Computed values

DFT-PBEsol predicts that In incorporated on the Ca sublattice in CaCu₂O₃ in Pmmn (1-in-8 replacement) has a DOS near EF (about ±0.4 eV) of 0.317 states/eV per atom.
r2SCAN+rVV10 gives Ni incorporated on the In sublattice in h-YInO₃ (1-in-6 replacement) a M_tot per cell of 3 Bohr magnetons and a largest on-site spin moment of 1.991 Bohr magnetons.
HISS+SOC gives the TiTe(110) surface in Pnma (film thickness 9.7 Å) an ionisation energy of 4.49 eV.
DFT-PBEsol gives Y₆Co₃PdAu₂C₃ in C2/m a DOS near EF (about ±0.4 eV) of 0.477 states/eV per atom and an Y₂CoPdC–Y₂CoAuC mixing energy (P4/mmm endmembers as reference) of -0.159 meV atom⁻¹.
PET-OMAD-S (machine-learned potential) predicts that a neutral Sn vacancy in La₄Sn₃ in I4̄3d (supercell of 28 atoms, under tin-rich conditions) has a formation energy of 1.99 eV.
DFT-HSE06 gives K₂Na₂ThO₄ in C2/m a mean atomic volume of 18.6 A^3/atom.
r2SCAN+D4 gives a sheet of CuF3 in C2/m (1 layer) a total magnetic moment per atom of 0.50 μB per atom.
DFT-PBEsol gives S incorporated on the Se sublattice in La₂AsSe in P4/mmm (1-in-8 replacement) a DOS near EF (about ±0.4 eV) of 0.385 states/eV per atom.
DFT-PBEsol gives the RhGa₄(001) surface in P4̄2₁c (film thickness 6.5 Å) a DOS near EF (about ±0.2 eV) of 0.529 states/eV per atom.
DFT-r2SCAN gives the Sc₃RuCo₂Sn₃(101̄0) surface in P6̄2m (film thickness 12.8 Å) (remark: doubtful: it includes the strain energy of another functional's geometry) a surface energy per unit area of 1.60 J/m².
DFT-PBEsol predicts that Ni2AuIn2 in P4/mbm (remark: without LO-TO splitting) has a highest-frequency Γ mode without LO–TO splitting of 253 cm⁻¹.
SCAN+rVV10 gives InCrO₃ in R3̄ a largest on-site spin moment of 2.843 Bohr magnetons. When InCrO3 (Pnma) is measured, the ordered moment is 2.5 μB (for Cr, 1.5 K, neutron powder diffraction).